DFT results

crystal & space group & case & theory & remark & result & experiment \\
\hline
Rb2KAu3Bi2 & R-3m & neutral Rb-on-K antisite, 32-atom cell & HSE06 & - & theoretical largest energy gap near the Fermi level 1.415 eV; theoretical ε(lowest unoccupied) − ε(highest occupied) 1.415 eV & - \\
ZnSbI & #15 & - & HSE06+D3(BJ) & - & theoretical largest energy gap near the Fermi level 1.179 eV; theoretical ε(lowest unoccupied) − ε(highest occupied) 1.179 eV & - \\
Al$_3$BP$_3$Sb & #38 & Se on the Sb site, substitution level 1/4 & TASK & - & theoretical largest energy gap near the Fermi level 1.133 eV; theoretical ε(lowest unoccupied) − ε(highest occupied) 0.000 eV & - \\
ordered Si$_{3.5}$Ge$_{2.5}$C & #5 & Sn on the Si site (site 4 of 4), substitution level 1/21 & HSE06 & - & theoretical largest energy gap near the Fermi level 1.001 eV; theoretical ε(lowest unoccupied) − ε(highest occupied) 1.001 eV & - \\
AlGaInN$_3$ & #186 & neutral N monovacancy (next to 1 Ga and 3 In), supercell size: 48 atoms & HSE12 & - & theoretical largest energy gap near the Fermi level 2.019 eV; theoretical ε(lowest unoccupied) − ε(highest occupied) 0.000 eV; total magnetic moment per cell 1 Bohr magnetons; highest spin moment of any atom 0.044 Bohr magnetons & - \\
Al$_2$Ga$_6$P$_3$As$_5$ & #6 & - & GW (G0W0@PBEsol) & - & theoretical largest energy gap near the Fermi level 1.657 eV; theoretical ε(lowest unoccupied) − ε(highest occupied) 1.657 eV & - \\
Fe$_2$P$_2$O$_7$ & #14 & neutral Cu at an interstitial site, supercell size: 44 atoms & r²SCAN0 & doubtful & theoretical largest energy gap near the Fermi level 2.523 eV & - \\
berndtite (SnS$_2$) & #164 & Mn on the Sn site, substitution level 1/9 & HSE06 & - & theoretical largest energy gap near the Fermi level 1.485 eV; theoretical ε(lowest unoccupied) − ε(highest occupied) 1.485 eV; total magnetic moment per cell 3 Bohr magnetons; highest spin moment of any atom 3.533 Bohr magnetons & undoped SnS2 (P-3m1): band gap 2.14 eV (300 K, optical absorption) \\
ordered PbSe$_{0.5}$Te$_{0.5}$ & #6 & Sb on the Te site (site 2 of 3), substitution level 1/6 & BEEF-vdW & - & theoretical largest energy gap near the Fermi level 0.511 eV; theoretical ε(lowest unoccupied) − ε(highest occupied) 0.000 eV & undoped PbSe0.5Te0.5 (alloy, Fm-3m): band gap 0.3 eV (300 K, optical gap) \\
brownmillerite Al$_2$Ca$_2$O$_5$ & - & Nb on the Ca site, substitution level 1/8 & PBEsol & - & theoretical largest energy gap near the Fermi level 2.421 eV; theoretical ε(lowest unoccupied) − ε(highest occupied) 0.523 eV & - \\
HgCd$_5$Mg$_2$Te$_8$ & #8 & Sb on the Te site (site 4 of 6), 12.5% Sb substitution & r2SCAN & - & theoretical largest energy gap near the Fermi level 1.166 eV; theoretical ε(lowest unoccupied) − ε(highest occupied) 0.000 eV & - \\
stannite-type SnCdCu$_2$S$_4$ & - & - & HSE12s & doubtful & theoretical largest energy gap near the Fermi level 1.308 eV & band gap 1.41 eV \\
Ga3AlNP3 & P3m1 & neutral Al-on-Ga antisite (next to 3 N and 1 P), 32-atom cell & PBEsol0 & - & theoretical largest energy gap near the Fermi level 1.058 eV; theoretical ε(lowest unoccupied) − ε(highest occupied) 1.058 eV & - \\
TiLi$_2$O$_3$ & #15 & neutral O monovacancy (site 1 of 2), supercell size: 36 atoms & r2SCAN & doubtful: the moment doesn't fit the electron count, so bands are partly filled on this k-mesh & theoretical largest energy gap near the Fermi level 2.332 eV; theoretical ε(lowest unoccupied) − ε(highest occupied) 0.000 eV & - \\
chalcopyrite AlCuSe$_2$ & - & Bi on the Al site, substitution level 1/8 & LDA & - & theoretical largest energy gap near the Fermi level 0.814 eV; theoretical ε(lowest unoccupied) − ε(highest occupied) 0.814 eV & undoped AlCuSe2 (chalcopyrite, I-42d): band gap 2.7 eV (direct) \\
Sr3GeO & Imma & Si substituting for Ge, 1 in 8 & HSE06 & - & theoretical largest energy gap near the Fermi level 0.644 eV; theoretical ε(lowest unoccupied) − ε(highest occupied) 0.644 eV & - \\